Formula	Symmetry	System	observed	Theory	Remark	Calculated direct band gap [eV]
cubic AuSr2Sb	Fm-3m, #225	-	-	DFT-LDA	-	0.605
Cu2CdGeTe4	I-42m	-	-	HSE06 hybrid DFT	-	0.749
trigonal Al2GaP3	P3m1, #156	-2.4% uniaxial strain along [0001], other dimensions held	-	DD-r2SCANH	-	2.966
cubic ordered Mg0.75Hg0.25Te	P-43m, #215	at 4 GPa	-	HSE06 hybrid DFT	-	2.139
wurtzite GaP	P63mc	-	GaP (wurtzite, P63mc): band gap 2.13 eV (nanostructure, 4 K)	TASK	-	2.280
Ca2Zn2Sb2O	P63/mmc	-	-	HSE06 hybrid DFT	-	1.881
LiIrSe2	P-3m1	-	-	DFT (PBEsol)	-	0.792
orthorhombic PtMg2O4	Cmmm, #65	-	-	HSE06 hybrid DFT	-	3.772
orthorhombic CaO3	Aea2, #41	+1.5% biaxial strain in the (001) plane, other dimensions held	-	DFT-LDA	-	2.077
monoclinic ordered Sn0.125Ge0.125Si0.75	Pm, #6	+0.75% shear strain between [100] and [001]	-	r2SCAN+SOC	doubtful: the gap is so narrow that the bands may be crossed or inverted	0.257
trigonal Al3As2Bi	P3m1, #156	on the lattice of Al3As2Sb	-	r2SCAN meta-GGA	-	0.566
monoclinic ordered Sc0.5Ga0.5N	Cm, #8	-2% uniaxial strain along [010]	-	r2SCAN meta-GGA	-	2.463
tetragonal ZrBaN2	P4/nmm, #129	at 12 GPa	ZrBaN2 (P4/nmm) at ambient pressure: smallest direct gap 1.99 eV (298 K, diffuse reflectance)	BLYP	-	1.112
monoclinic BaC2N2Se2	C2/c, #15	-	-	r2SCAN meta-GGA	-	3.954
tetragonal ZnCa3O4	I4/mmm, #139	-	-	DD-PBE0	-	5.324
orthorhombic SiS	Cmc2_1, #36	+2% biaxial strain in the (010) plane	-	OFR2	doubtful: the gap is so narrow that the bands may be crossed or inverted	0.168